compound & space group & system & theory & remark & result & experiment \\
\hline
carbon (C) & R-3m, no. 166 & 2D slab, 5 layers thick & rVV10 & - & work function 4.3 eV & C (graphene, P63/mmc): work function = 4.6 eV (monolayer) \\
beta-tin(1 1 0) & I4$_1$/amd, no. 141 & thickness t = 10.5 Å & DFT-PBE & - & mean NN distance 3.007 Å; separation of the film's two opposite outermost atomic planes 8.181 Å; shortest interatomic contact 2.985 Å & - \\
HfPt2Se2S3Te & Cm & - & r²SCAN+D3(BJ) & - & average distance from Se to its 3 nearest neighbors 2.543 Å; average distance from S to its 3 nearest neighbors 2.443 Å & - \\
La2Zn & I4/mcm & - & DFT-PBEsol & - & E$_f$ -0.2 eV per atom & - \\
CuPt-ordered InP$_{0.5}$As$_{0.5}$ & R3m, no. 160 & neutral indium-site vacancy (VIn) (next to 3 As and 1 P), simulation box of 28 atoms & DFT-PBEsol & - & average outward breathing displacement of the defect's nearest neighbours -0.409 Å; largest atomic shift in the host crystal 0.473 Å & - \\
ordered Sc$_{0.75}$Al$_{0.25}$N(0 1 0) & C2/m, no. 12 & thickness t = 4.6 Å & DFT-PBEsol & - & mean NN distance 2.011 Å; separation of the film's two opposite outermost atomic planes 3.072 Å; shortest interatomic contact 1.853 Å & - \\
Ta$_3$Zr$_3$Sn$_2$ & Pmm2, no. 25 & - & DFT-PBE & doubtful: it includes the strain energy of another functional's geometry & E$_f$ -0.1 eV per atom & - \\
Cs$_3$TlSn$_2$Cl$_{12}$ & P-4m2, no. 115 & - & r²SCAN+rVV10 & - & Tl$_2$SnCl$_6$–Cs$_2$SnCl$_6$ mixing energy (Fm-3m endmembers as reference) 3.138 meV/atom & - \\
1T-platinum diselenide & - & - & LDA (VWN) & - & density of states within about 0.2 eV of the Fermi energy 0.259 states/eV per atom & - \\
cubic VFeSb(1 1 0) & - & thickness t = 10.1 Å & DFT (LDA) & doubtful & work function 4.5 eV & - \\
Pt$_5$AgCu$_3$Al$_3$ & P2/m, no. 10 & neutral copper-site vacancy (VCu) (next to 4 Al and 8 Pt), 24-atom host supercell, chemical potentials taken from the elemental phases & DFT-PBE & doubtful: it includes the strain energy of another functional's geometry & E$_f$ 0.9 eV & - \\
NbW$_3$Te$_2$S$_2$Se$_4$ & - & 2D slab & DFT (LDA) & - & density of states within about 0.4 eV of the Fermi energy 0.491 states/eV per atom & - \\
ScInN2 & P4/mmm & - & PET-OMAD-S+D3(BJ) (machine-learned potential) & - & E$_f$ -1.0 eV per atom & - \\
RhPb2 & I4/mcm & (101) surface, 6.7 Å film & DFT-PBEsol & doubtful: it includes the strain energy of another functional's geometry & specific surface energy 0.8 J/m2 & - \\
WMo3C4 & P63/mmc & S substituting for C (next to 6 Mo), 1 in 16 & DFT-r2SCAN & - & density of states within about 0.4 eV of the Fermi energy 0.311 states/eV per atom & - \\
NaS2 & I-42d & - & HSE06@PBE & - & calculated max. energy gap near E$_F$ 3.073 eV; calculated electronic gap between occupied and empty levels 3.073 eV & - \\
HfZr$_2$N$_3$(10-10) & P-3m1, no. 164 & thickness t = 11.1 Å & DFT-PBEsol & - & specific surface energy 2.8 J/m2 & - \\
Y2ScInN4 & I4/mmm & (100) surface, 11.9 Å film & PBE0 & - & ionization potential 4.3 eV & - \\
ordered W$_{0.5}$Mo$_{0.5}$O$_3$ & Amm2, no. 38 & 2D slab, 3 layers thick & DFT-PBE & doubtful & work function 7.9 eV & - \\
Cu$_3$Sn & Pmmn, no. 59 & - & DFT (LDA) & - & calculated band gap 0.0 eV & Cu3Sn (Cmcm): band gap = 0 eV (metallic, no gap) \\
zinc-blende gallium phosphide(1 1 0) & - & thickness t = 15.4 Å & DFT (LDA) & - & ionization potential 5.4 eV & ionisation energy = 6.01 eV ((110) face) \\
orthorhombic lanthanum scandate(1 0 0) & Pnma, no. 62 & thickness t = 5.8 Å & DFT-PBE & doubtful: it includes the strain energy of another functional's geometry & specific surface energy 1.1 J/m2 & - \\
niobium disulfide (NbS$_2$) & - & neutral niobium-site vacancy (VNb) in a sheet, simulation box of 36 atoms & DFT (LDA) & - & vertical height h between the lowest and highest atoms 3.060 Å; average outward breathing displacement of the defect's nearest neighbours -0.032 Å; largest atomic shift in the host crystal 0.111 Å & - \\
CaFe$_2$P$_2$ & I4/mmm, no. 139 & - & DFT-PBE & - & average volume per atom 15 Å3/atom & volume = 14.84 Å³/atom (diffraction) \\